Q: What does PBE+SOC give for the (0001) surface of hexagonal diamond tin in P6₃/mmc (H-terminated 18.9 Å slab) (remark: doubtful: it includes the strain energy of another functional's geometry)?
A: The surface energy referenced to the bulk and molecular H₂ is 0.403 J/m^2.

Task: estimate the HSE06@PBE result for the (110) surface of zinc-blende tin carbide (H-terminated 7.2 Å slab).
Answer: valence band maximum below the vacuum level 5.04 eV

Task: estimate the LDA result for a V_N⁰ center (site 3 of 8) in ordered Ge₁.₅Si₁.₅N₄ in P3 (28-atom simulation cell).
Answer: total spin moment per cell 1 μB and largest local spin magnetic moment μ_spin 0.099 μB

Q: What does LDA give for the (001) surface of c-silicon (H-terminated 8.2 Å slab)?
A: The surface energy referenced to the bulk and molecular H₂ is 0.166 J/m^2.

Q: What does PBEsol give for TaMoC2 in P-6m2?
A: The mean atomic volume is 10.7 A^3/atom.

Q: What does PBEsol give for the (010) surface of PtNiSi2 in Pmn21 (10.8 Å film) (remark: doubtful: it includes the strain energy of another functional's geometry)?
A: The surface energy per unit area is 2.04 J/m^2.

Task: estimate the PBE result for Li₂CrO₃ in Cc.
Answer: mean atomic volume 8.4 A^3/atom

Task: estimate the SevenNet-l3i5 (machine-learned potential) result for NaTaS₃ in Pm3̄m.
Answer: mean atomic volume 22.5 A^3/atom

Q: What does PBEsol give for Au substituting for Ir in IrCoSi4 in R-3m (1 in 4)?
A: The a-axis lattice constant is 3.870 Å, the c lattice constant is 19.51 Å, the average distance from the dopant site to its 8 nearest neighbors is 2.533 Å and the change in cell volume per atom is 1.523 %.

Q: What does r²SCAN+rVV10+SOC give for an Y_La center in RbLaS₂ in R3̄m (1 of 7 replaced)?
A: The substitution energy is 0.11 eV.

Task: estimate the TPSS result for In₃Al₂BN₆ in P31m.
Answer: hole effective mass (harmonic mean over directions) 0.317 m0

Q: What does SCAN give for BaSnF4 in P4/nmm?
A: The computed electronic band gap is 3.86 eV.

Task: estimate the PBEsol result for the (001) surface of Al4GeO8 in C2/m (22.7 Å film).
Answer: computed electronic band gap 2.11 eV

Q: What does MACE-MPA-0 (machine-learned potential) give for ZrTiO4 in I-4m2?
A: The mixing energy relative to TiO₂ and ZrO₂ in the I41/amd structure is 32.92 meV/atom.

Task: estimate the PBE result for the (010) surface of ordered Ga₀.₅Al₀.₅P₀.₇₅As₀.₂₅ in Cm (film 3.9 angstroms in thickness).
Answer: electron affinity 3.76 eV

Q: What does PBEsol give for cubic aluminum arsenide?
A: The mean atomic volume is 23.0 A^3/atom.
As measured, it has a volume of 22.67 Å³/atom (diffraction).

Q: What does HSE06 give for a Bi_W center in a sheet of tungsten ditelluride (WTe₂) (in-plane strain εxx = εyy = -0.75%, 14.3% Bi) (remark: doubtful: the step to a band edge, which was taken from another method's bands, may not hold here)?
A: The electron work function is 4.59 eV.

Task: estimate the PBE+D3(BJ) result for the (112̄0) surface of ordered Hg₀.₅Zn₀.₅Te in R3m (film 8.9 angstroms in thickness) (remark: doubtful: it includes the strain energy of another functional's geometry).
Answer: surface energy per unit area 0.32 J/m^2

Task: estimate the PET-MAD-S 1.6+D3(BJ) (machine-learned potential) result for the (010) surface of ordered Ga₁.₅Al₀.₅AsBi in Cm (film 10.8 angstroms in thickness).
Answer: surface energy per unit area 0.60 J/m^2

Task: estimate the PBEsol+D3(BJ) result for the (112̄0) surface of PbSiGe₂ in R3m (film 4.2 angstroms in thickness).
Answer: valence band maximum below the vacuum level 4.70 eV

Task: estimate the PBEsol result for the (0001) surface of Pt₂Ga₃ in P3̄m1 (film 10.4 angstroms in thickness).
Answer: electron work function 4.29 eV

Task: estimate the rSCAN result for Sn2GeSeTe2 in P3m1.
Answer: computed max. energy gap near EF 0.288 eV and computed ε(lowest unoccupied) − ε(highest occupied) 0.288 eV

Task: estimate the LDA result for the (010) surface of Hf₂V₂CN₃ in C2/m (film 4.6 angstroms in thickness) (remark: doubtful: it includes the strain energy of another functional's geometry).
Answer: surface energy per unit area 3.25 J/m^2

Q: What does PBEsol+D3(BJ) give for sinoite (disilicon dinitride oxide) (remark: doubtful: it includes the strain energy of another functional's geometry)?
A: The formation energy is -1.83 eV/atom.
Experiment gives it a formation enthalpy of -887.5 kJ/mol (sinoite, 298.15 K).

Q: What does LDA give for a Sb_Si center (9-fold site) in tetragonal pentatantalum trisilicide (16.7% Sb doping)?
A: The mean density of states in a window of roughly ±0.4 eV centred on EF is 0.443 states/eV per atom.

Q: What does PBE give for Zr₄PtPd₃Ge₄ in Pm?
A: The mean density of states in a window of roughly ±0.4 eV centred on EF is 0.325 states/eV per atom.

Q: What does PBE give for the (100) surface of Sr₄As₂O in I4/mmm (film 4.9 angstroms in thickness)?
A: The surface energy per unit area is 0.53 J/m^2.

Q: What does PBEsol give for the (11-20) surface of MnFeNi in P3m1 (6.1 Å film) (remark: doubtful: a missing or small moment may come from starting with too little spin, or none)?
A: The nearest-neighbor distance averaged over all atoms is 2.283 Å, the extent of the slab's atomic coordinates along the surface normal is 4.721 Å and the separation of the closest pair of atoms is 2.232 Å.

Q: What does PBEsol give for the (100) surface of BaCu₂As₂ in I4/mmm (film 8.4 angstroms in thickness)?
A: The electron work function is 4.16 eV.

Task: estimate the GFN1-xTB (tight binding) result for In₂Ga₃AlAsP₅ in P1.
Answer: aggregate shear-wave velocity VS 2.820 km s⁻¹ and elastic Debye temperature θD 328.4 K

Task: estimate the WC result for a Sb_Ge center in ordered WGe₀.₅Si₁.₅ in P2/m (1 of 4 replaced) (remark: doubtful: it includes the strain energy of another functional's geometry).
Answer: substitution energy 1.72 eV

Task: estimate the SCAN result for ZrSi₂N₄ in Fd3̄m.
Answer: computed electronic band gap 3.54 eV